First-principles data

* E-phase NiTiSi, [010] axis strained uniaxially by +3%: GGA-PBE longest distance from Si to its first shell of neighbours 2.667 Å, mean transverse strain -0.860 %
* ordered MnS0.5Se0.5 in P4mm: rev-vdW-DF2 volume 17 Å³ per atom
* ScCu2InO4 in C2/m, +2% uniaxial strain along [001]: GGA-PBEsol (remark: doubtful) static permittivity 12
* ordered Zr0.5Ti0.5Si in Pmn21, [010] axis strained uniaxially by -1.5%: GGA-PBEsol energy relative to the unstrained cell 2.051 meV/atom, uniaxial stress, positive in tension -2.742 GPa
* cubic caesium lead fluoride in Pm-3m, +0.75% equibiaxial strain in (001): PBE+D3(BJ) energy relative to the unstrained cell 0.449 meV/atom, mean in-plane stress, positive in tension 0.692 GPa
* AuPdAl2 in Fm-3m: LDA (VWN) density of states within about 0.2 eV of the Fermi level 0.207 states/eV per atom, mean Fermi velocity 12.47 10⁵ m/s
* lithium hexachloroniobate, atomically thin sheet: HSE06@PBE ionization potential 8.4 eV
* ordered Hf0.5Ti0.5O2 in Pmmn: SevenNet-0 (machine-learned potential) volume 11 Å³ per atom
* FeKSSe in Cc: r²SCAN (remark: not the ground state; doubtful: it includes the strain energy of another functional's geometry) energy of formation -0.9 eV per atom
* TaReS2Te2 in P3m1: optB88-vdW density of states within about 0.2 eV of the Fermi level 0.875 states/eV per atom
* thorium oxide in Fm-3m: r²SCAN lowest optical phonon at the zone centre (negative if imaginary) 269.6 cm⁻¹
* NbLaBa2O6 in P4/mmm: GGA-PBE volume 17 Å³ per atom [expt.: NbLaBa2O6 (C2/m): volume = 15.61 Å³/atom (300 K, diffraction)]
* ordered Hg0.5Zn0.5S in P3m1, [11-20] axis strained uniaxially by -3%: r²SCAN theoretical band gap 0.8 eV
* ordered InGa0.5Al0.5O3 in P-6m2, [0001] axis strained uniaxially by -0.8%: GGA-PBE volume 12 Å³ per atom
* CsKH6PbO6 in R3: SevenNet-0 (machine-learned potential) elastic constant C44 11.33 GPa, Poisson's ratio (Hill average) 0.360, longitudinal speed of sound in a polycrystal 2.842 km/s, transverse speed of sound in a polycrystal 1.330 km/s, elastic Debye temperature 191.6 K
* germanium(II) selenide, atomically thin sheet, under an in-plane biaxial strain of +3.2%: GGA-PBEsol mean electron mass 0.29 electron masses
* aktashite (Hg3Cu6As4S12): GGA-PBEsol lowest optical phonon at the zone centre (negative if imaginary) 37.23 cm⁻¹
* NbTiCN in P4/mmm: GGA-PBEsol elastic constant C13 117.6 GPa, elastic constant C33 692.0 GPa, elastic constant C44 168.4 GPa
* iron monosilicide in Fm-3m: PET-OMat-S (machine-learned potential) (remark: not the ground state) volume 13 Å³ per atom
* ordered CsTlI1.5Cl1.5 in R3m, +1% equibiaxial strain in (0001): GGA-PBEsol volume 40 Å³ per atom
* ordered Hf0.5Zr0.5Mo2 in F-43m, pressurized to 15 GPa: GGA-PBEsol lowest optical phonon at the zone centre (negative if imaginary) 153.6 cm⁻¹
* ordered Mg0.125Cd0.125Zn0.75S in P-42m: GGA-PBE lattice constant a 5.538 Å, lattice constant c 11.07 Å, density 3.842 g/cm³, mean distance to the nearest neighbour 2.384 Å
* Li2ScYS4 in C2/m: DFT-LDA hole mass (harmonic mean over directions) 0.770 m_e
* Cr2WMoN4 in Pmm2, +1.5% biaxial strain in the (001) plane: SevenNet-0 (machine-learned potential) energy relative to the unstrained cell 8.229 meV/atom, mean in-plane stress, positive in tension 9.143 GPa
* Ti2YSi2Sb in P4mm, pressurized to 2 GPa: MACE-MPA-0 (machine-learned potential) volume 19 Å³ per atom
* ordered Mg0.5Zn0.5O in R-3m, -1.5% equibiaxial strain in (0001): rigid-ion Morse (force field) volume 9 Å³ per atom
* Al2TiLa3O9 in P4/mmm: SevenNet-l3i5 (machine-learned potential) (remark: without LO-TO splitting) top optical phonon 687 cm⁻¹
* ordered Co2Ge0.25Si0.75 in Pm: GGA-PBEsol energy of formation -0.4 eV per atom
* gallium monotelluride, atomically thin sheet, lattice fixed to that of GaSe: GGA-PBEsol (remark: without LO-TO splitting) top optical phonon 311 cm⁻¹
* ordered Sn0.5Ge0.5O2 in I-4: GGA-PBE volume 20 Å³ per atom
* T′-lanthanum copper oxide in I4/mmm, [100] axis strained uniaxially by +0.5%: PBE+D3 energy relative to the unstrained cell 0.165 meV/atom, uniaxial stress, positive in tension 0.724 GPa
* GaNi6Si2 in P-62m: rSCAN theoretical band gap 0.0 eV